1. RbCdGeAs2 (No. 2): PET-MAD-S 1.6 (machine-learned potential) mean atomic volume 28.0 Å3/atom [measured: volume = 27.30 Å³/atom (173 K, diffraction)]